Within r²SCAN+rVV10, CoLa₂SrBaTe₂O₁₂ (R3) is found to have a volume of 13 Å³/atom.

Within r²SCAN+D3(BJ), C₂H₈MgN₂O₄S₂ (P2₁/c) (at 2 GPa) is found to have a volume of 11 Å³/atom. Experiment gives C2H8MgN2O4S2 (P21/c) at ambient pressure a volume of 12.83 Å³/atom (diffraction).